DFT results

PtPdNi2Si4 in Pm, -0.8% biaxial strain in the (001) plane
functional: PET-OMat-S (machine-learned potential)
atomic volume: 13.6 A^3/atom

SrTiO3 in R3m
functional: PBEsol
atomic volume: 11.9 A^3/atom
experiment: SrTiO3 (Pm-3m): volume 11.85 Å³/atom (diffraction)

orthorhombic Fe14CoNi in Cmmm, No. 65
functional: EAM (force field)
atomic volume: 11.7 A^3/atom

monoclinic Sn2STe in Cm, No. 8
functional: PET-MAD-S 1.6 (machine-learned potential)
atomic volume: 29.4 A^3/atom